PBE0@PBE predicts that As replacing N (site 2 of 4) in Ga5AlN6 (gallium aluminum nitride) (R3) (1 of 24 replaced) has a theoretical widest band gap in the vicinity of the Fermi level of 3.566 eV and a theoretical energy gap between occupied and unoccupied states of 3.566 eV. DFT (LDA) predicts that a two-dimensional structure of BiSb3Se2Te4 has a theoretical widest band gap in the vicinity of the Fermi level of 0.694 eV and a theoretical energy gap between occupied and unoccupied states of 0.694 eV. mBJ predicts that Bi replacing P (next to 2 Al and 2 Ga) in InGaAl2P4 (indium gallium aluminum phosphide) (P-4m2) (6.25% Bi doping) has a theoretical widest band gap in the vicinity of the Fermi level of 1.742 eV and a theoretical energy gap between occupied and unoccupied states of 1.742 eV. Experimentally, MgGeN2 (Pna21) has a band gap of 4.28 eV (film, optical transmittance). PBE0@PBE predicts that a neutral Ge interstitial in magnesium germanium nitride (R3m) (cell size N_atoms = 28) has a theoretical widest band gap in the vicinity of the Fermi level of 2.653 eV and a theoretical energy gap between occupied and unoccupied states of 2.653 eV. HSE06@PBE gives Ca replacing Sr in cotunnite-type strontium dihydride (Pnma) (1 of 8 replaced) a theoretical widest band gap in the vicinity of the Fermi level of 4.172 eV and a theoretical energy gap between occupied and unoccupied states of 4.172 eV. DFT-PBEsol gives gaspéite (nickelous carbonate) (remark: doubtful: two programs disagree under PBEsol) a theoretical widest band gap in the vicinity of the Fermi level of 1.453 eV and a theoretical energy gap between occupied and unoccupied states of 1.453 eV. PBE0 gives InGaAl4As6 (indium gallium aluminum arsenide) (P2) a theoretical widest band gap in the vicinity of the Fermi level of 2.755 eV and a theoretical energy gap between occupied and unoccupied states of 2.755 eV. DFT-PBE gives Pb replacing Ga in In2GaAlN4 (indium gallium aluminum nitride) (Pm) (1 of 4 replaced) a theoretical widest band gap in the vicinity of the Fermi level of 0.623 eV and a theoretical energy gap between occupied and unoccupied states of 0.000 eV.